Simulation summary

1. ordered Rb0.5Na0.5PbSb (space group P3m1): sX-LDA calculated smallest direct gap 0.608 eV
2. Mg2SnO4 (magnesium orthostannate) (space group I-42d): B3LYP calculated smallest direct gap 4.165 eV
3. ordered ZnSn0.75Si0.25P2 (space group C2), biaxial ε∥ = +1.2%, (001) plane: GLLB-SC calculated smallest direct gap 1.890 eV
4. PbGe3O8 (space group C2/m), +1.6% [010] uniaxial strain, lateral dimensions fixed: SCAN calculated smallest direct gap 0.554 eV
5. TlK2PO4 (space group Imm2), biaxial ε∥ = -0.75%, (001) plane: hybrid DFT (HSE06) calculated smallest direct gap 5.046 eV, hole mass (harmonic mean over directions) 1.150 m_e, energy relative to the unstrained cell 0.578 meV/atom, mean in-plane stress, positive in tension -0.564 GPa
6. C6H6O7 (space group P212121), at 1.5 GPa: r²SCAN+D3(BJ) calculated smallest direct gap 4.880 eV
7. Ti4Te3SeH4I4 (space group R3m): PBE0 calculated smallest direct gap 2.635 eV
8. TiSn2O4 (space group P4_2/mbc), under uniaxial strain of +3% in the [110] direction: GLLB-SC calculated smallest direct gap 2.036 eV; vs expt.: TiSn2O4 (P42/mbc): optical gap 1.5 eV (roughly, the onset of the photovoltage, at an unstated temperature, by surface photovoltage spectroscopy, on a powder)
9. YLa3O6 (space group R-3): DFT (r2SCAN) calculated smallest direct gap 4.350 eV
10. C15H10O2 (space group P-1), under 1 GPa: GW (G0W0@r²SCAN) calculated smallest direct gap 3.385 eV
11. C4H5N3O2 (space group P1): vdW-DF-cx calculated smallest direct gap 2.260 eV
12. chalcopyrite silver aluminum selenide, under uniaxial strain of +1% in the [001] direction: DFT (r2SCAN) calculated smallest direct gap 1.768 eV; vs expt.: unstrained AgAlSe2 (I-42d): band gap 2.55 eV
13. Cl (chlorine) (space group Cmce), under 3 GPa: TASK calculated smallest direct gap 3.313 eV
14. CuBS2 (space group I-42d), strained +3.38% in shear between [110] and [001]: hybrid DFT (HSE06) calculated smallest direct gap 2.746 eV, energy relative to the unstrained cell 4.203 meV/atom, shear stress 2.828 GPa; vs expt.: CuBS2 (I-42d): optical gap 3.61 eV (at an unstated temperature, by diffuse reflectance, on a powder)
15. C4Cl6 (space group C2/m): r²SCAN+D3(BJ) calculated smallest direct gap 4.603 eV
16. Sc2OS2 (space group P4/nmm), +3.6% (001) biaxial strain, out-of-plane dimension fixed: DFT (r2SCAN) calculated smallest direct gap 0.539 eV
17. K4CuBr5 (space group R3m): hybrid DFT (HSE06) calculated smallest direct gap 3.007 eV
18. CsBiSe2 (space group R-3m): hybrid DFT (HSE06) calculated smallest direct gap 2.052 eV
19. ilmenite cadmium metastannate (space group R-3), under uniaxial strain of +1.2% in the [1-100] direction: evGW@r²SCAN calculated smallest direct gap 3.073 eV; vs expt.: unstrained CdSnO3 (ilmenite, R-3): band gap 3.07 eV
20. CoAuO2 (space group R-3m): hybrid DFT (HSE06) calculated smallest direct gap 2.380 eV
21. H5PCl2 (space group Imm2): rev-vdW-DF2 calculated smallest direct gap 5.074 eV
22. AgGaS2 (space group P3m1): SCAN+rVV10 calculated smallest direct gap 1.455 eV; vs expt.: AgGaS2 (chalcopyrite, I-42d): band gap 2.55 eV
23. B8P6SbAs (space group Amm2): BLYP calculated smallest direct gap 1.412 eV
24. SrN6 (space group P2_1/m), constrained to the BaN6 lattice: hybrid DFT (HSE06) calculated smallest direct gap 5.270 eV